DFT results

ordered In0.5Ga0.5P (P3m1, #156) | DFT (PBE) | calculated direct gap E_g,dir: 0.744 eV [experimental value: In0.5Ga0.5P (alloy, F-43m): band gap 1.9 eV (295 K)]
La2O3 (lanthanum sesquioxide) (P6/mmm, #191), -1% biaxial strain parallel to (0001) | DFT (PBEsol) (remark: without LO-TO splitting) | highest phonon wavenumber at q = 0 (without LO–TO splitting): 574 cm-1 [experimental value: unstrained La2O3 (P-3m1): highest zone-centre phonon 408 cm⁻¹ (single crystal, Raman spectroscopy)]
tetragonal lead(II) titanate (P4mm, #99), +0.5% biaxial strain parallel to (001) | DFT (PBEsol) | lattice strain perpendicular to the (001) planes: -1.322 %
In3AsSb2 (Imm2, #44), ε_[100] = +1.5%, uniaxial | DFT (PBE) | lowest zone-center optical phonon frequency (negative if imaginary): 40.35 cm-1
NbNF (Pmn21, #31) | DFT (r2SCAN) | mean atomic volume: 12.8 A^3/atom
As (arsenic) (Cmce, #64) | DFT (LDA) | mean atomic volume: 21.2 A^3/atom [experimental value: volume 22.43 Å³/atom (diffraction)]
rammelsbergite (NiAs2) (Pnnm), +2.4% uniaxial strain along [010] | PET-OMat-S (machine-learned potential) (remark: without LO-TO splitting) | highest phonon wavenumber at q = 0 (without LO–TO splitting): 274 cm-1
NbW3Se8 (P-6m2, #187), +3% biaxial strain parallel to (0001) | r²SCAN+rVV10 | a-axis lattice constant: 3.440 Å | cell length c: 25.81 Å | D_calc: 8.013 g/cm^3 | mean nearest-neighbor separation: 2.570 Å | distance from selenium to the closest atom in its first coordination shell: 2.561 Å | maximum first-shell bond length around selenium: 2.595 Å
BiScO3 (bismuth scandium oxide) (P4mm, #99), P = 16 GPa | DFT (LDA) | mean atomic volume: 12.1 A^3/atom [experimental value: BiScO3 (C2) at ambient pressure: volume 13.73 Å³/atom (diffraction)]
ordered W0.75Mo0.25SSe (P3m1, #156), ε_[1-100] = +2.4%, uniaxial | GFN1-xTB (tight binding) (remark: doubtful) | electron effective mass m*: 1.02 m_0
ordered Ga0.5Al0.5P0.75As0.25 (Amm2, #38), +3.6% [001]/[010] shear strain | GFN1-xTB (tight binding) | strain energy: 3.899 meV per atom | σ_shear: 1.640 GPa
ordered Ge0.5Si3Sn0.5C3 (R3m, #160), ε_[11-20] = -1%, uniaxial | DFT (PBE) | mean atomic volume: 12.4 A^3/atom
3C-metallic silver | DFT (r2SCAN) | DOS near E_F (about ±0.2 eV): 0.258 states/eV per atom | mean Fermi velocity ⟨v_F⟩: 14.70 10⁵ m/s
InGa2AlO6 (R3) | DFT (PBEsol) | a-axis lattice constant: 5.066 Å | cell length c: 13.57 Å | D_calc: 6.232 g/cm^3 | mean nearest-neighbor separation: 1.932 Å | distance from gallium to the closest atom in its first coordination shell: 1.944 Å | maximum first-shell bond length around gallium: 2.101 Å
L12 MnPt3 (Pm-3m, #221), collinear AFM, moments changing sign from one (111) plane to the next | DFT (PBEsol) | DOS near E_F (about ±0.4 eV): 0.999 states/eV per atom | largest atomic spin magnetic moment: 3.507 μB | total energy relative to the ferromagnetically initialized calculation: 183.8 meV per Mn atom [experimental value: MnPt3 (Cu3Au type, Pm-3m): ordered moment 3.6 μB (for Mn, 77 K, neutron diffraction and magnetization)]
HfSi2N4 (Pm, #6), ε_[010] = -1%, uniaxial | DFT (LDA) | mean atomic volume: 11.8 A^3/atom
BN (P-6m2), +1% uniaxial strain along [11-20], other dimensions held | GW (G₀W₀@PBE) | calculated band-gap energy: 5.75 eV [experimental value: unstrained BN (P-6m2): optical gap 6.04 eV (deep-UV cryogenic micro-photoluminescence of the exciton)]
ordered Al0.5In0.5CuO2 (P-3m1, #164) | MACE-MPA-0 (machine-learned potential) | shear modulus (VRH average): 42.73 GPa | Hill Young's modulus E_H: 115.5 GPa | stiffness matrix element C11: 172.8 GPa | stiffness matrix element C12: 81.48 GPa | stiffness matrix element C13: 87.89 GPa | stiffness matrix element C33: 378.4 GPa
HfSnO2 (P321, #150) | DFT (PBE) | calculated band-gap energy: 0.00 eV
CuCr4VS8 (F-43m, #216) | SevenNet-l3i5 (machine-learned potential) (remark: not the ground state) | shear modulus (VRH average): 34.51 GPa | Hill Young's modulus E_H: 91.76 GPa | stiffness matrix element C11: 132.8 GPa | stiffness matrix element C12: 68.08 GPa | stiffness matrix element C44: 36.04 GPa | Poisson's ratio from the Hill-averaged bulk and shear moduli: 0.329
NiAg3 (Pm-3m, #221), same cell size and shape as PtAg3 | DFT (PBE) | largest atomic spin magnetic moment: 0.000 μB | shear modulus (VRH average): 22.64 GPa | Hill Young's modulus E_H: 61.77 GPa | stiffness matrix element C11: 87.01 GPa | stiffness matrix element C12: 70.05 GPa | stiffness matrix element C44: 42.62 GPa
Co2InSb (Fm-3m, #225), P = 4 GPa | DFT (PBEsol) | DOS near E_F (about ±0.2 eV): 0.925 states/eV per atom | mean Fermi velocity ⟨v_F⟩: 2.274 10⁵ m/s | spin polarization near the Fermi level: -61.59 % | largest atomic spin magnetic moment: 0.678 μB
Cu2S (dicopper sulfide) (Pn-3m, #224) | DFT (PBE) (remark: doubtful) | incompressibility: 67 GPa
Heusler MnCo2Si | DFT (PBEsol) | Θ_D (elastic): 593.1 K [experimental value: Debye temperature 520 K (calorimetric, low-temperature specific heat)]